Calculated properties

* orthorhombic C5NbTa3Ti (Imm2): PET-OMAD-S (machine-learned potential) volume 10.8 Å³/atom
* zinc-blende GaSb (F-43m): PET-OMat-S (machine-learned potential) E_form -0.14 eV per atom [measured: formation enthalpy -41.8 kJ/mol (298 K)]
* Ge3As4 (P63): SevenNet-0 (machine-learned potential) Debye temperature derived from elastic moduli 107.7 K
* rhombohedral BrMg2P (R3m), with the lattice vectors of Mg2AsBr: LDA calculated VBM–CBM gap 0.23 eV
* orthorhombic GeSiTaTi (Pmmm), (001) biaxial strain, ε = -2%: PBE volume 15.6 Å³/atom
* orthorhombic Ag3CuIn8 (C222): r²SCAN maximum distance from Cu to its first-shell neighbors 2.897 Å
* tetragonal O6Pb2RuZr (P4/mmm): AM05 mean density of states in a window of roughly ±0.2 eV centred on EF 0.432 states/eV per atom, degree of spin polarisation around EF 5.51 %
* GeBiSb3S7 (P3m1): rev-vdW-DF2 volume 23.9 Å³/atom
* cubic HgTe (mercury(II) telluride) (F-43m), at 3 GPa: PET-OMat-S (machine-learned potential) (remark: without LO-TO splitting) highest-frequency Γ mode without LO–TO splitting 118 cm-1 [measured: HgTe (zinc blende, F-43m): highest zone-centre phonon 116 cm⁻¹ (film, 1.5 K, resonant Raman scattering)]
* rhombohedral CHfN3Ti3 (R3m), (0001) biaxial strain, ε = +1%: optB88-vdW volume 10.4 Å³/atom
* trigonal CGeSiSn (P3m1): LDA lattice parameter along the a axis 3.283 Å, lattice constant c 14.84 Å, ρ 5.548 g/cm^3, average nearest-neighbour interatomic distance 2.179 Å
* MoCo2Al (P4/mmm): PBEsol E_form -0.15 eV per atom
* witherite (barium carbonate) (Pnma): PBEsol conduction-band effective mass 0.92 m₀
* ZnSiO3 (R32): PBE (remark: without LO-TO splitting) highest-frequency Γ mode without LO–TO splitting 778 cm-1
* orthorhombic Sn (elemental tin) (Imma), (001) biaxial strain, ε = -3%: PBE mean density of states in a window of roughly ±0.2 eV centred on EF 0.461 states/eV per atom, average electron speed at the Fermi level 12.56 10⁵ m/s, mean biaxial stress (tension positive) -3.632 GPa
* Br4HgZn, two-dimensional crystal, +1.2% equibiaxial in-plane strain: PET-MAD-S 1.6 (machine-learned potential) E_strain 1.791 meV atom⁻¹, avg. in-plane σ2D (tension > 0) 0.525 N/m